Q: What does PBE give for YIn2AlO6 in R3 (-0.8% uniaxial strain along [0001])?
A: The cell volume per atom is 12.5 Å³/atom.

Q: What does PBEsol give for Pt4Ni2Ge3 in Amm2, #38 (-1% uniaxial strain along [001])?
A: The density of states N(E) averaged over approximately E_F ± 0.2 eV is 0.265 states/eV per atom, the total energy per atom referenced to zero strain is 0.315 meV atom⁻¹ and the uniaxial tensile stress (negative in compression) is -0.795 GPa.

Task: estimate the r2SCAN result for SnGeO4 in I-4m2 (+2.4% uniaxial strain along [001]) (remark: without LO-TO splitting).
Answer: highest optical phonon frequency at Γ 824 cm^-1

Q: What does GFN1-xTB (tight binding) give for zinc-blende GaP in F-43m (-3% biaxial strain in the (001) plane, other dimensions held) (remark: without LO-TO splitting)?
A: The highest optical phonon frequency at Γ is 337 cm^-1.
As measured, unstrained GaP (F-43m) has a highest zone-centre phonon of 366 cm⁻¹ (300 K, infrared reflectivity).

Q: What does r2SCAN give for Y2Re4SiGeC2 in Amm2 (-3.6% biaxial strain in the (001) plane)?
A: The cell volume per atom is 15.2 Å³/atom.

Q: What does LDA give for a sheet of Sb2Se2Te (-1.6% biaxial strain in its plane)?
A: The average electron effective mass is 0.11 mₑ.

Task: estimate the vdW-DF2 result for ordered CdSe0.5Te0.5 in R3m, #160 (+3% biaxial strain in the (0001) plane, other dimensions held) (remark: without LO-TO splitting).
Answer: highest optical phonon frequency at Γ 145 cm^-1

Task: estimate the PBEsol result for InScAl2Sb4 in Pmm2, #25 (on the lattice of InGaAl2Sb4).
Answer: calculated E_g^dir 0.851 eV

Q: What does r2SCAN give for a sheet of ordered MoS0.5Se1.5 (-0.8% biaxial strain in its plane)?
A: The direction-averaged hole mass m_h (harmonic mean) is 0.611 mₑ, the total energy per atom referenced to zero strain is 2.129 meV atom⁻¹ and the mean in-plane stress (σ_xx + σ_yy)/2 (negative in compression) is -1.257 N/m.

Q: What does PBEsol give for NbAgSi2 in P4/nmm, #129?
A: The cell volume per atom is 15.2 Å³/atom.

Task: estimate the PBEsol result for BaHCl in P63/mmc.
Answer: D_calc 4.337 g/cc, ⟨d_NN⟩ 2.767 angstrom, unit cell dimension a 4.397 angstrom and average distance from the Ba site to its 3 nearest neighbors 2.539 angstrom
In experiments on BaHCl (PbFCl type, P4/nmm), the density is 4.15 g/cm³.

Q: What does SevenNet-l3i5 (machine-learned potential) give for W3MoGeSi7 in Cm, #8 (+3.6% biaxial strain in the (001) plane)?
A: The cell volume per atom is 14.5 Å³/atom.

Task: estimate the PBE result for Lu5V2C7 in Cmmm, #65.
Answer: unit cell dimension a 7.855 angstrom, unit cell dimension b 14.30 angstrom and unit-cell edge length c 3.355 angstrom

Task: estimate the MACE-MPA-0 (machine-learned potential) result for Cs2Cd3N2Se in P6/mmm.
Answer: cell volume per atom 36.0 Å³/atom

Task: estimate the PBE result for ZnSnO3 in R32.
Answer: average electron effective mass 0.17 mₑ

Q: What does PBEsol give for C15 YIr2 in Fd-3m, #227 (-1% biaxial strain in the (001) plane)?
A: The D_calc is 15.09 g/cc, the ⟨d_NN⟩ is 2.776 angstrom, the minimum first-shell distance around Y is 3.081 angstrom, the maximum distance from Y to its first-shell neighbors is 3.235 angstrom and the out-of-plane strain ε_⊥ for the (001) orientation is 1.070 %.

Q: What does LAK give for a sheet of PbSe?
A: The average electron effective mass is 0.14 mₑ.

Task: estimate the PBE result for HfZrW2P4 in Pmm2, #25 (-0.75% biaxial strain in the (010) plane).
Answer: total energy per atom referenced to zero strain 1.738 meV atom⁻¹ and average in-plane stress (σ_xx + σ_yy)/2 (tensile > 0) -2.291 GPa

Task: estimate the LDA result for ReCl6 in R-3, #148 (-1% uniaxial strain along [0001]).
Answer: density of states N(E) averaged over approximately E_F ± 0.2 eV 0.736 states/eV per atom and maximum local spin moment 0.000 μB

Task: estimate the WC result for Pb2ScNbO6 in P4/mmm, #123 (remark: doubtful: it includes the strain energy of another functional's geometry).
Answer: E_f -2.32 eV per atom

Q: What does rigid-ion Morse (force field) give for BaAl2ZrO6 in R32, #155?
A: The cell volume per atom is 10.9 Å³/atom.

Task: estimate the HSE06@PBE result for InGaAlAs3 in Cm, #8.
Answer: calculated E_g^dir 0.753 eV

Q: What does PBEsol give for Nb2WMo2 in I4/mmm, #139?
A: The density of states N(E) averaged over approximately E_F ± 0.2 eV is 0.540 states/eV per atom.

Task: estimate the PBEsol result for ZrN in P63/mmc, #194 (-0.5% uniaxial strain along [0001]).
Answer: lowest zone-center optical phonon frequency (negative if imaginary) 127.3 cm^-1